HISS run on Cd4HgSSe4 in Imm2, (100) surface, 8.6 Å film finished: calculated E_g^dir = 2.347 eV
HSE12s+SOC run on La3ScO6 in Amm2, #38, (0 1 0) surface, 9.3 Å slab finished: calculated E_g^dir = 3.892 eV
DFT-LDA run on MgAg2SiS4 in I-42m, #121, (1 0 0) surface, 5.5 Å slab finished: calculated E_g^dir = 2.424 eV
HSE run on PdTl2Br2Cl4 in I4/mmm, #139, (1 0 0) surface, 6.9 Å slab finished: calculated E_g^dir = 2.018 eV
GGA-PBEsol run on CsLaSTe in R3m, #160, (11-20) surface, 11.2 Å slab finished: calculated E_g^dir = 1.615 eV
HISS+SOC run on LaYSc2O6 in Pmn2_1, #31, (1 1 0) surface, 9.3 Å slab finished: calculated E_g^dir = 5.085 eV
r2SCAN+D3(BJ) run on Sb2SeTe2 in P-1 finished: calculated E_g^dir = 0.266 eV [measured: Sb2SeTe2 (alloy, R-3m): band gap = 0.38 eV (4.2 K, infrared transmission)]
HISS run on KAuI4 (potassium tetraiodoaurate(III)) in P2_1/c, #14 finished: calculated E_g^dir = 1.394 eV
HSEsol run on Mg2Zn3STe4 in R3m, (11-20) surface, 6.4 Å film finished: calculated E_g^dir = 2.793 eV
HISS run on Pb2SeO4F2 in C2/c, (001) surface, 8.3 Å film finished: calculated E_g^dir = 5.964 eV
vdW-DF3-opt1 run on Ag2WSe4 in I-42m, #121, 2D sheet, 2L finished: calculated E_g^dir = 1.351 eV
HSEsol+SOC run on BiGaTeO6 in P312, #149, (11-20) surface, 7.8 Å slab finished: calculated E_g^dir = 3.358 eV [measured: bulk BiGaTeO6 (P312): band gap = 3.49 eV (298 K, UV-vis diffuse reflectance)]
HSE run on ordered MgSe0.5Te0.5 in R3m, #160, (11-20) surface, 15.3 Å slab finished: calculated E_g^dir = 3.019 eV
HSE run on MgCd2SSe2 in Cmc2_1, #36 finished: calculated E_g^dir = 2.404 eV
HSE run on B5N4P in I-4, (100) surface, 6.0 Å film finished: calculated E_g^dir = 2.483 eV
HSE run on AuSnInSe3 in Cmcm, #63, (0 1 0) surface, 13.9 Å slab finished: calculated E_g^dir = 1.691 eV
HSE run on InBP2 in R3m, #160, (11-20) surface, 7.3 Å slab finished: calculated E_g^dir = 1.662 eV
HISS run on TlTaSe3 in Pnma, (001) surface, 14.7 Å film finished: calculated E_g^dir = 1.247 eV
HSE run on Te (tellurium) in P3_121, #152, (0001) surface, 6.0 Å slab finished: calculated E_g^dir = 1.159 eV [measured: bulk Te (P3121): band gap = 0.35 eV (300 K)]
rev-vdW-DF2 run on NbPo2H in R3m finished: calculated E_g^dir = 1.163 eV
r2SCAN+D3(BJ)-ATM run on scheelite scandium orthovanadate, (0 0 1) surface, 7.9 Å slab finished: calculated E_g^dir = 2.821 eV [measured: bulk ScVO4 (I41/amd): optical gap = 3.49 eV (77 K, lowest band of the luminescence excitation spectrum)]
HSE12s run on TlPO3 in P21/c, (001) surface, 12.1 Å film finished: calculated E_g^dir = 5.291 eV
BEEF-vdW run on pyrite-type SiN2, (1 1 0) surface, 7.9 Å slab finished: calculated E_g^dir = 0.866 eV
HSE run on InAl2P2Sb in I-4m2, #119, (1 0 0) surface, 8.2 Å slab finished: calculated E_g^dir = 1.842 eV